First-principles data

| Crystal | Symmetry | Case | Theory | Remark | Result | experiment |
|---|---|---|---|---|---|---|
| α-Pt2Si | - | - | LDA | - | DOS within ~0.2 eV of E_F 0.243 states/eV per atom; mean carrier speed at the Fermi energy 10.73 10⁵ m/s | - |
| Ta1 Zn3 | Pm-3m | - | vdW-DF2 | - | DOS within ~0.2 eV of E_F 0.350 states/eV per atom; mean carrier speed at the Fermi energy 5.501 10⁵ m/s | - |
| B2 LiAu | - | - | PBE+D3(BJ) | - | DOS within ~0.2 eV of E_F 0.255 states/eV per atom; mean carrier speed at the Fermi energy 10.85 10⁵ m/s; modulus of rigidity (Hill average) 15.53 GPa; E_Hill 43.50 GPa; elastic stiffness constant C11 74.11 GPa; elastic stiffness constant C12 72.45 GPa | - |
| L12 Fe3Pt | Pm-3m | - | PBE | - | DOS within ~0.2 eV of E_F 1.121 states/eV per atom; mean carrier speed at the Fermi energy 3.091 10⁵ m/s; spin polarisation of the electronic states near the Fermi level -60.82 %; maximum local spin moment 2.719 μB | ordered moment 2.7 μB (for Fe) |
| Na2AsF | P-6m2 | at 5 GPa | MS2 | - | DOS within ~0.2 eV of E_F 0.126 states/eV per atom | - |
| Cr2 Ge1 O6 Pb1 | P4mm | on the lattice of PbTi2GeO6 | LAK | - | DOS within ~0.2 eV of E_F 0.403 states/eV per atom; spin polarisation of the electronic states near the Fermi level 100 %; maximum local spin moment 2.353 μB | - |
| Co1 Mn1 O6 Y2 | P-6m2 | - | PBE | not the ground state | DOS within ~0.2 eV of E_F 0.424 states/eV per atom; spin polarisation of the electronic states near the Fermi level -70.48 %; maximum local spin moment 3.515 μB | - |
| Cu1 Rh1 Ti2 | P4/mmm | - | PBEsol | - | DOS within ~0.2 eV of E_F 1.170 states/eV per atom; mean carrier speed at the Fermi energy 2.068 10⁵ m/s | - |
| Ag2 Cd3 | P4/mmm | - | PBEsol | - | DOS within ~0.2 eV of E_F 0.241 states/eV per atom | - |
| ZnGeO2 | P4/nmm | - | r2SCAN | - | DOS within ~0.2 eV of E_F 0.132 states/eV per atom | - |
| Co1 Ir2 Ru2 | R3m | +4.5% uniaxial strain along [0001], other dimensions held | BLYP | - | DOS within ~0.2 eV of E_F 1.178 states/eV per atom; spin polarisation of the electronic states near the Fermi level -11.95 %; maximum local spin moment 1.510 μB | - |
| Co2 Fe1 Pt1 | Pmm2 | +1.6% uniaxial strain along [010] | LDA (VWN) | - | DOS within ~0.2 eV of E_F 0.988 states/eV per atom; spin polarisation of the electronic states near the Fermi level -48.87 %; maximum local spin moment 2.685 μB | - |
| Ru3Co | P-6m2 | +1% biaxial strain in the (0001) plane | PBEsol | doubtful | DOS within ~0.2 eV of E_F 1.224 states/eV per atom; mean carrier speed at the Fermi energy 3.537 10⁵ m/s; direction-averaged in-plane stress σ_ip (positive for tension) 8.101 GPa; spin polarisation of the electronic states near the Fermi level -12.78 % | - |
| Al1 Cs2 Cu1 I6 | Fm-3m | - | PBE | doubtful | DOS within ~0.2 eV of E_F 0.130 states/eV per atom | - |
| BaCaNb2O6 | P4/mmm | - | r2SCAN | doubtful | DOS within ~0.2 eV of E_F 0.251 states/eV per atom | - |
| La1 Si4 Zr3 | Pm | -2.25% biaxial strain in the (001) plane, other dimensions held | PBE | - | DOS within ~0.2 eV of E_F 0.437 states/eV per atom; E_strained − E_unstrained 17.56 meV atom⁻¹; direction-averaged in-plane stress σ_ip (positive for tension) -6.678 GPa | - |
| Cl6 Mo1 V1 | P-31m | +2% biaxial strain in the (10-10) plane | rVV10 | - | DOS within ~0.2 eV of E_F 0.577 states/eV per atom; spin polarisation of the electronic states near the Fermi level 74.66 %; maximum local spin moment 1.550 μB; E_strained − E_unstrained 3.249 meV atom⁻¹; direction-averaged in-plane stress σ_ip (positive for tension) 0.990 GPa | - |
| Be4 Ga1 Re1 | F-43m | +3% uniaxial strain along [111], other dimensions held | vdW-DF | - | DOS within ~0.2 eV of E_F 0.531 states/eV per atom | - |
| C3 Ge3 Si2 | P3m1 | - | LDA | - | DOS within ~0.2 eV of E_F 0.205 states/eV per atom | - |
| I2 Mo1 P2 V1 | P-6m2 | at 1 GPa | LDA | - | DOS within ~0.2 eV of E_F 1.094 states/eV per atom; spin polarisation of the electronic states near the Fermi level 39.53 %; maximum local spin moment 1.188 μB | - |
| Al5 Pt1 W2 | P4/mmm | on the lattice of W2NiAl5 | PBE | - | DOS within ~0.2 eV of E_F 0.476 states/eV per atom | - |
| Co1 Ge1 Ni1 Si1 | Pmm2 | -3% biaxial strain in the (100) plane | LAK | doubtful: the average over energy may be far from the value at the Fermi level itself, and can even change the other way | DOS within ~0.2 eV of E_F 0.536 states/eV per atom | - |
| Au2 Cd1 Pr1 | Fm-3m | +2.25% biaxial strain in the (001) plane | r2SCAN | not the ground state | DOS within ~0.2 eV of E_F 1.249 states/eV per atom; mean carrier speed at the Fermi energy 3.050 10⁵ m/s; spin polarisation of the electronic states near the Fermi level 54.48 %; maximum local spin moment 2.018 μB | - |
| B2 AuZn | Pm-3m | - | rSCAN | - | DOS within ~0.2 eV of E_F 0.214 states/eV per atom | - |